{"compound": "Ag2CuPS4", "space_group": "I-4", "method": "DFT-HSE06", "theoretical minimum direct energy gap [eV]": 2.519, "harmonic mean of the directional hole effective masses [m_0]": 0.837}
{"compound": "tetragonal dipotassium telluride", "space_group": "P4/nmm", "method": "DFT (LDA)", "theoretical minimum direct energy gap [eV]": 1.849}
{"compound": "hexagonal rubidium monosilicide", "space_group": "P-62m", "method": "DFT-HSE06", "theoretical minimum direct energy gap [eV]": 1.843}
{"compound": "Al2InGa2As5", "space_group": "Cm", "system": "-2.4% biaxial strain in the (010) plane", "method": "TASK", "theoretical minimum direct energy gap [eV]": 1.789}
{"compound": "trigonal Sn6STe5", "space_group": "P-3m1", "method": "LC-ωPBE", "theoretical minimum direct energy gap [eV]": 3.503}
{"compound": "chalcopyrite silver selenogallate", "space_group": "I-42d", "system": "uniaxially strained by +2.4% along [110]", "method": "GW (G0W0 from HSE06)", "theoretical minimum direct energy gap [eV]": 1.691, "experiment": "unstrained AgGaSe2 (chalcopyrite, I-42d): band gap 1.8 eV (298 K)"}
{"compound": "SnNb2O6", "space_group": "C2/c", "method": "DFT-r2SCAN", "theoretical minimum direct energy gap [eV]": 2.050}
{"compound": "trigonal Ba3Ga2WO9", "space_group": "P-3m1", "method": "DFT-HSE06", "theoretical minimum direct energy gap [eV]": 4.067}
{"compound": "La2SnSe4", "space_group": "C2/m", "system": "on the lattice of Y2SnSe4", "method": "HISS+SOC", "theoretical minimum direct energy gap [eV]": 1.828}
{"compound": "monoclinic RbSnH", "space_group": "P2_1/m", "method": "HISS+SOC", "theoretical minimum direct energy gap [eV]": 1.080, "harmonic mean of the directional hole effective masses [m_0]": 0.564}
{"compound": "orthorhombic ZnSiPSb", "space_group": "I2_12_12_1", "method": "ωB97X", "theoretical minimum direct energy gap [eV]": 5.182}
{"compound": "Mg2SeTe", "space_group": "P3m1", "system": "-1.5% biaxial strain in the (0001) plane", "method": "DFT-HSE06", "theoretical minimum direct energy gap [eV]": 2.575}
{"compound": "Pb5SnS2Te4", "space_group": "Pm", "system": "-2.4% biaxial strain in the (100) plane", "method": "DFT-PBEsol", "theoretical minimum direct energy gap [eV]": 0.161}
{"compound": "tetragonal barium molybdate(VI)", "system": "biaxially strained by +1.5% in the (001) plane, cell otherwise fixed", "method": "DFT-HSE06", "theoretical minimum direct energy gap [eV]": 5.563, "experiment": "unstrained BaMoO4 (I41/a): band gap 4.43 eV (Urbach fit of absorption edge)"}
{"compound": "orthorhombic SrSbNO2", "space_group": "Ima2", "method": "GW (G0W0 from r2SCAN)", "theoretical minimum direct energy gap [eV]": 1.716}
{"compound": "monoclinic Ta2S5", "space_group": "C2/c", "method": "PBE0", "theoretical minimum direct energy gap [eV]": 1.717}
{"compound": "orthorhombic Ca2Y2AgAuTe6", "space_group": "Amm2", "method": "HLE16", "theoretical minimum direct energy gap [eV]": 1.333}
{"compound": "NaLuO2", "space_group": "P63/mmc", "system": "at 6 GPa", "method": "optB86b-vdW", "theoretical minimum direct energy gap [eV]": 3.876}
{"compound": "monoclinic Sr4GeSeI2", "space_group": "P2/m", "system": "in the unit cell of Sr4GeTeI2", "method": "PBE0", "theoretical minimum direct energy gap [eV]": 1.384}
{"compound": "rhombohedral RbIF6", "space_group": "R-3", "system": "in the unit cell of CsIF6", "method": "DFT-HSE06", "theoretical minimum direct energy gap [eV]": 5.137}
{"compound": "tetragonal AlBN2", "space_group": "P-4m2", "system": "pressure: 2 GPa", "method": "DFT-HSE06", "theoretical minimum direct energy gap [eV]": 4.513}
{"compound": "triclinic Sc2SnSe5", "space_group": "P-1", "method": "HSE06+D3(BJ)", "remark": "doubtful: the gap is so narrow that the bands may be crossed or inverted", "theoretical minimum direct energy gap [eV]": 0.743}
{"compound": "orthorhombic PdPtS2", "space_group": "Pmmm", "method": "DFT-HSE06", "theoretical minimum direct energy gap [eV]": 1.163}
{"compound": "tetragonal FrGaO2", "space_group": "I-42d", "system": "in the unit cell of FrInO2", "method": "DFT-PBEsol", "theoretical minimum direct energy gap [eV]": 1.727}